GGA-PBEsol run on TiTaSi4 [C2/m], +0.5% biaxial strain in the (001) plane finished: cell parameter a = 13.65 angstrom, b = 3.543 angstrom, lattice parameter c = 7.138 angstrom, mass per unit volume = 6.563 g/cm³, average distance from each atom to its closest neighbor = 2.494 angstrom, shortest Ti nearest-neighbour distance = 2.572 angstrom
GGA-PBE run on Nb3Sb [Pm-3n] (remark: doubtful) finished: DOS within ~0.2 eV of EF = 0.493 states/eV per atom
GGA-PBE run on IrPd [#164] finished: DOS within ~0.2 eV of EF = 1.566 states/eV per atom
MACE-MPA-0 (machine-learned potential) run on LiCuO [Cmme] finished: enthalpy of formation = -1.14 eV atom⁻¹; vs measured: LiCuO (I4/mmm): formation enthalpy -391.9 kJ/mol (powder, 298 K, oxide melt drop solution calorimetry)
rev-vdW-DF2 run on Sn3Ge2C9 [#160], at 1 GPa finished: DOS within ~0.4 eV of EF = 0.123 states/eV per atom
LDA run on ordered Mg0.75Zn0.25S [#12], +2.4% biaxial strain in the (010) plane, other dimensions held finished: direction-averaged hole mass mh (harmonic mean) = 0.688 mₑ
WC run on BiSbSe2Te, sheet, +2% uniaxial strain along a shortest lattice vector finished: calculated Eg^dir = 1.100 eV
GGA-PBEsol run on C15 V2Zr, +0.5% biaxial strain in the (110) plane finished: mass per unit volume = 6.711 g/cm³, average distance from each atom to its closest neighbor = 2.701 angstrom, shortest V nearest-neighbour distance = 2.543 angstrom, d_max from V to its first coordination shell = 2.577 angstrom, out-of-plane strain ε⊥ for the (110) orientation = -0.852 %; vs measured: unstrained V2Zr (Fd-3m): density 6.4 g/cm³
MACE-MPA-0 (machine-learned potential) run on β-NaFeO2-type magnesium silicon nitride, +1% biaxial strain in the (010) plane finished: volume per atom = 11.0 A^3/atom
GGA-PBEsol run on L10 FeNi [#123] finished: volume per atom = 10.8 A^3/atom; vs measured: volume 11.49 Å³/atom (diffraction)
GGA-PBEsol run on CaCd2As2 [P-3m1] finished: bulk modulus B0 = 57 GPa
PET-OMat-S (machine-learned potential) run on ordered Al0.5In0.5ZrN2 [#65] finished: Hill shear modulus = 73.95 GPa, polycrystalline Young's modulus (Hill) = 196.3 GPa
SevenNet-l3i5+D3(BJ) (machine-learned potential) run on ordered Ba0.875Ca0.125SnO3 [#221] finished: wavenumber of the lowest-lying optical phonon at the Brillouin zone centre (negative if imaginary) = -90.83 1/cm
LAK run on ordered MoSe1.25S0.75 [#8], -1% uniaxial strain along [010] finished: direction-averaged hole mass mh (harmonic mean) = 0.867 mₑ
r²SCAN run on rubidium nickel chloride (RbNiCl3) [#194], -0.75% biaxial strain in the (0001) plane (remark: without LO-TO splitting) finished: top zone-centre optical mode = 291 1/cm
GGA-PBE run on Hf2N2ClBr, sheet finished: average two-dimensional elastic modulus E2D = 127.3 N/m